{"formula": "K3NaS2O8", "sg": "P-3m1", "case": "at 7.5 GPa", "xc": "DFT (PBEsol)", "softest optical mode frequency at q = 0 (negative if unstable) [cm^-1]": 69.00, "mean clamped-ion dielectric constant": 2.539, "isotropically averaged refractive index n(λ → ∞)": 1.593, "double refraction (n_e − n_o)": 0.023, "observed": "K3NaS2O8 (aphthitalite, P-3m1) at ambient pressure: refractive index 1.498 (at 589 nm, along c); K3NaS2O8 (glaserite, P-3m1) at ambient pressure: size of the birefringence 0.006"}
{"formula": "h-scandium nitride", "case": "under uniaxial strain of -3% in the [0001] direction", "xc": "DFT (PBEsol)", "cell volume per atom [Å³/atom]": 12.9, "observed": "unstrained ScN (Fm-3m): volume 11.39 Å³/atom (diffraction)"}
{"formula": "BaLiAgGeSe4", "sg": "I-4", "case": "+2% uniaxial strain along [001]", "xc": "DFT (PBEsol)", "cell parameter a [Å]": 6.965, "lattice constant c [Å]": 8.438, "density ρ [g cm⁻³]": 5.198, "mean NN distance [Å]": 2.547, "shortest bond length from Se to its first coordination sphere [Å]": 2.366, "longest center-to-vertex distance in the Se coordination polyhedron [Å]": 2.661}
{"formula": "Cs3Mg2NiF9", "sg": "P63/mmc", "xc": "PBE+U", "cell parameter a [Å]": 6.128, "lattice constant c [Å]": 14.66}